BeZn4Se2Te3 [Cm], under 2 GPa by DD-r2SCANH => calculated minimum direct band gap 2.624 eV
TiRhCuSn [F-43m] by HSE06 => calculated minimum direct band gap 1.534 eV
Cs4AgI3 [Cmmm], under 2 GPa by PBEsol => calculated minimum direct band gap 2.275 eV
BeZn2CdS4 [P-42m], using the BeZn2CdSe4 cell parameters by HISS => calculated minimum direct band gap 3.193 eV
AlAsO4 [P21], using the AlPO4 cell parameters by HISS+SOC => calculated minimum direct band gap 7.657 eV
BeMg2Zn2Te5 [R3m] by DSH => calculated minimum direct band gap 3.166 eV
ZrP2O6F2 [P-3m1], +1% biaxial strain in the (0001) plane by r2SCAN+D3(BJ) => calculated minimum direct band gap 4.705 eV
Y2CN2O2 [P-3m1], biaxially strained by +3% in the (0001) plane by PBEsol => calculated minimum direct band gap 3.725 eV
Cs3K2AgSb2 [R-3m] by rVV10 => calculated minimum direct band gap 1.202 eV
Pb3Sn3S4Se2 [P3m1], +1% strain applied along the [0001] axis by N12 => calculated minimum direct band gap 0.316 eV
Sc2SnSe4 [Fd-3m], using the Sc2GeSe4 cell parameters by HSE06 => calculated minimum direct band gap 1.101 eV
KBaSb [P4/nmm] by rVV10 => calculated minimum direct band gap 0.689 eV
KScS2 [P-3m1] by DSH => calculated minimum direct band gap 4.165 eV
Ca2Al2Se5 [P-3m1], biaxially strained by +1.5% in the (0001) plane by HSE06+D3 => calculated minimum direct band gap 1.588 eV, strain energy 3.519 meV per atom, mean in-plane stress σ_∥ (positive = tensile) 1.429 GPa
Zn4As2IBr [I-4] by evGW0@r2SCAN => calculated minimum direct band gap 2.495 eV
stibnite Sb2S3, -1% strain applied along the [001] axis by PBEsol+D3(BJ) => calculated minimum direct band gap 1.298 eV [expt.: unstrained Sb2S3 (Pnma): smallest direct gap 1.72 eV (single crystal, optical absorption)]
ordered Sn0.5Si0.5O2 [I-4], biaxially strained by +1.5% in the (001) plane by r2SCAN => calculated minimum direct band gap 4.166 eV
LaAuSe2 [C2/m] by HSE06 => calculated minimum direct band gap 1.988 eV
wurtzite Si0.5Ge0.5, under 2 GPa by PBEsol => calculated minimum direct band gap 0.470 eV
Sn2GeSSe5 [P3m1], [11-20]–[1-100] shear strain: +3.6% by r2SCAN (remark: doubtful: the gap is so narrow that the bands may be crossed or inverted) => calculated minimum direct band gap 0.570 eV
ordered Cs0.25K0.75H [I4/mmm], biaxially strained by +2.4% in the (001) plane by HSE06 => calculated minimum direct band gap 3.620 eV
BaZrO3 [I4/mcm] by HSE06 => calculated minimum direct band gap 4.855 eV [expt.: BaZrO3 (cubic perovskite, Pm-3m): smallest direct gap 4.89 eV (UV-visible transmittance)]
Na2CaMgAs2 [P-4m2] by HSE06 => calculated minimum direct band gap 1.726 eV
RbHgInBr6 [P312], on the lattice of CsHgInBr6 by r2SCAN (remark: doubtful: a control may not isolate what it is meant to, or may not be quite as described) => calculated minimum direct band gap 2.662 eV
dolomite-type CdMgC2O6 by HSEsol => calculated minimum direct band gap 6.542 eV
SrCaAuSb [F-43m] by LDA (VWN) => calculated minimum direct band gap 0.435 eV
CdHgZn2Se4 [P3m1] by HSE06 => calculated minimum direct band gap 1.065 eV
AuAgCl6 [R-3], -0.5% biaxial strain in the (0001) plane by DD-PBE0 (remark: doubtful: the step to a band edge, which was taken from another method's bands, may not hold here) => calculated minimum direct band gap 1.348 eV
2H-SiC [P63mc] by evGW0@r2SCAN => calculated minimum direct band gap 5.256 eV [expt.: SiC (cubic, F-43m): smallest direct gap 6.0 eV (300 K)]
ordered Cs0.5Na0.5S [Imm2] by HSE06 => calculated minimum direct band gap 2.742 eV
Sn3O4 [P21/c], +1% strain applied along the [001] axis by HSE12s => calculated minimum direct band gap 2.696 eV
Cu2MgSiSe2Te2 [C2] by HSE06 => calculated minimum direct band gap 1.856 eV, hole eff. mass (directional harmonic avg.) 0.362 m0